Simulation summary

Compound & Symmetry & Case & Method & Remark & Result & lab value \\
\hline
ScVSn2 & Pmn21 & no spin & DFT (PBEsol) & - & unit-cell edge length a 4.137 Å; b 7.180 Å; lattice parameter c 5.470 Å; crystal density 6.813 g cm⁻³; mean nearest-neighbour distance 2.741 Å & - \\
BiSbSe3 & #62 & - & PBE+D3(BJ) & - & volume 26.9 Å³ per atom & - \\
strontium zirconium tin oxide (Sr2ZrSnO6) & #123 & under 8 GPa & DFT-LDA & - & stiffness matrix element C33 426.7 GPa; stiffness matrix element C44 83.52 GPa; VRH Poisson's ratio 0.279; longitudinal wave speed c_L in a polycrystal 7.551 km s⁻¹; polycrystalline transverse sound velocity 4.183 km s⁻¹; Debye temperature derived from elastic moduli 591.6 K & - \\
ZrC (zirconium monocarbide) & #194 & - & DFT (PBEsol) & - & volume 15.0 Å³ per atom & ZrC (Fm-3m): volume 12.98 Å³/atom (298 K, diffraction) \\
MgCdGeSiO6 & #146 & +1.5% (0001) biaxial strain & r2SCAN meta-GGA & - & calculated electronic band gap 3.59 eV & - \\
SrCeO3 (strontium cerate) & #156 & -4.5% (0001) biaxial strain & PBE+U & - & volume 15.0 Å³ per atom & - \\
Ti3Co3Ge2Si & #189 & -1.5% (0001) biaxial strain & MACE-MPA-0 (machine-learned potential) & - & volume 13.4 Å³ per atom & - \\
GaTe (gallium(II) telluride) & - & two-dimensional crystal & HSE06@PBE & - & calculated electronic band gap 2.19 eV & - \\
Al2PSb & #160 & - & DFT (PBE) & - & lowest zone-center optical phonon frequency (negative if imaginary) 74.76 cm-1 & - \\
Zn5C2Te & #189 & - & DFT (PBE) & - & stiffness matrix element C44 19.97 GPa; VRH Poisson's ratio 0.310; longitudinal wave speed c_L in a polycrystal 4.407 km s⁻¹; polycrystalline transverse sound velocity 2.314 km s⁻¹; Debye temperature derived from elastic moduli 299.1 K & - \\
Co8SiN & P-42m & - & PBE+D2 & - & calculated electronic band gap 0.00 eV & - \\
W2GeSiTe8 & #47 & - & PET-OMAD-S (machine-learned potential) & - & volume 27.8 Å³ per atom & - \\
alpha-silicon nitride & #159 & +3% shear, axes [11-20] and [0001] & DFT (PBE) & - & mean nearest-neighbour distance 1.739 Å; shortest center-to-vertex distance in the Si coordination polyhedron 1.729 Å; distance from Si to its farthest first-shell neighbor 1.766 Å & - \\
intermetallic Co2GaAl & #123 & +2% (110) biaxial strain & RPBE & - & density of states within about 0.2 eV of the Fermi energy 0.577 states/eV per atom; mean carrier speed at the Fermi energy 2.446 10⁵ m/s; strain energy per atom 9.437 meV atom⁻¹; average of the two in-plane principal stresses (tension taken as positive) 5.941 GPa & - \\
strontium iron copper oxide (Sr2FeCuO6) & #225 & uniaxially strained by +1.2% along [111] & DFT (PBEsol) & - & volume 11.1 Å³ per atom & - \\
In2Ge2O7 & Fd-3m & - & DFT (PBE) & - & m_e* 0.17 m0 & - \\
K2Ca2AsBi & #99 & keeping the K2Ca2AsSb lattice & PBE0@PBE & - & calculated electronic band gap 2.18 eV & - \\
intermetallic PtTl4 & #229 & - & r2SCAN meta-GGA & doubtful & density of states within about 0.2 eV of the Fermi energy 0.635 states/eV per atom & - \\
zeta-FeZn13 & - & +2% (001) biaxial strain & DFT (PBE) & - & net magnetic moment μ 0.04 Bohr magnetons per atom & - \\
intermetallic AuSn2 & #225 & - & PET-OMAD-S (machine-learned potential) & - & bulk modulus 65 GPa & - \\
indium sodium oxide (InNaO) & #123 & +0.75% (110) biaxial strain & DFT (PBEsol) & - & out-of-plane strain ε_⊥ for the (110) orientation -0.460 % & - \\
molybdenum rhenium sulfide (Mo3ReS8) & #187 & - & PBE+D3(BJ) & - & E_form -0.86 eV per atom & - \\
gallium aluminum antimonide (Ga6AlSb7) & #8 & - & DFT (PBE) & - & unit-cell edge length a 19.13 Å; b 4.407 Å; lattice parameter c 10.77 Å; crystal density 5.115 g cm⁻³; mean nearest-neighbour distance 2.692 Å; lattice parameter β (conventional cell) 111.9 deg & - \\
intermetallic NiCuAl & #216 & - & PET-OMat-S (machine-learned potential) & without LO-TO splitting & top zone-centre optical mode 288 cm-1 & - \\
Hf4PtS2Se8 & #156 & - & HSE03 & - & calculated electronic band gap 0.72 eV & - \\
zinc-blende indium(III) phosphide & #216 & ε_biax = +2.4% in the (001) plane, all other strains zero & DFT (PBEsol) & doubtful: the gap is so narrow that the bands may be inverted & m_h* (harmonic average over directions) 0.059 m0 & unstrained InP (zincblende, F-43m): hole mass 0.6 m_e \\
B2 MnNi & Pm-3m & -1.2% biaxial strain in the (110) plane & PBE+rVV10L & not the ground state & net magnetic moment μ 0.00 Bohr magnetons per atom & - \\
intermetallic LiAg2Bi & #225 & keeping the LiAg2Sb lattice & MS2 & doubtful & density of states within about 0.2 eV of the Fermi energy 0.142 states/eV per atom & - \\
intermetallic RuRhNi & #156 & - & PET-OMat-S (machine-learned potential) & - & stiffness matrix element C44 107.5 GPa; VRH Poisson's ratio 0.275; longitudinal wave speed c_L in a polycrystal 6.044 km s⁻¹; polycrystalline transverse sound velocity 3.366 km s⁻¹; Debye temperature derived from elastic moduli 474.1 K & - \\
CaMnSi & P4/nmm & +1.5% uniaxial strain along [001], other dimensions held & r2SCAN meta-GGA & - & net magnetic moment μ 0.80 Bohr magnetons per atom & - \\
TaWS2Te2 & #8 & - & r2SCAN+D3(BJ) & - & volume 22.0 Å³ per atom & - \\
CsCu3S2 & P-3m1 & -3% uniaxial strain along [1-100] & WC & - & m_h* (harmonic average over directions) 0.689 m0 & - \\